When Sn3NiPd2La3 (space group No. 189) is calculated with DFT-HSE06, the computed bandgap is 0.00 eV. We ran HISS on a (110) slab of Ti3Ca2O8 (space group No. 12) (t_film = 15.7 Å) and found that its computed bandgap is 5.24 eV. When a (010) slab of CdCu2GeS3Te (space group No. 8) (t_film = 7.9 Å) is calculated with GW (G0W0@r2SCAN), the computed bandgap is 2.66 eV. When NiC2N2S2 (space group No. 12) is calculated with rev-vdW-DF2, the computed bandgap is 0.26 eV. Experimentally, it has a band gap of 2.5 eV (powder, diffuse reflectance). We ran TASK on ordered Li0.5Na0.5PbBr3 (space group No. 146) and found that its computed bandgap is 4.52 eV. We ran DFT-HSE06 on a (11-20) slab of CoRh (space group No. 164) (t_film = 7.8 Å) and found that its computed bandgap is 0.00 eV. When GaAlPAs (space group Cm) is calculated with B1WC, the computed bandgap is 2.04 eV. When the (100) surface of BaZn2AsSb (space group P4/nmm) (4.8 Å film) is calculated with DFT-HSE06, the computed bandgap is 0.00 eV. We ran DFT-HSE06 on Y2ScZn (space group P4mm) and found that its computed bandgap is 0.00 eV. We ran DFT-PBEsol on HfTa2WC4 (space group P2/m) and found that its computed bandgap is 0.00 eV. When Ba3Cu6Si2Ge (space group C2/m) is calculated with DFT-HSE06, the computed bandgap is 0.00 eV. We ran PBEsol+DMFT on SnTi4N2O (space group No. 187) and found that its computed bandgap is 0.00 eV. We ran HISS on a (010) slab of In5N2P3 (space group No. 8) (t_film = 3.9 Å) and found that its computed bandgap is 2.85 eV. When a (110) slab of CoTi4Zr (space group No. 123) (t_film = 4.2 Å) is calculated with DFT-PBEsol, the computed bandgap is 0.00 eV. When ordered CaZn0.5Cd0.5P (space group No. 10) is calculated with DFT-HSE06, the computed bandgap is 1.41 eV. When a (110) slab of CsBr2 (space group No. 139) (t_film = 13.8 Å) is calculated with sX-LDA, the computed bandgap is 2.94 eV.